How well do first-principles methods describe C3H7N11O2 (Cc)?

Volume
- expt.: 9.58 Å³/atom (296 K, diffraction)
- calculated, r2SCAN+rVV10: 9.08 Å³/atom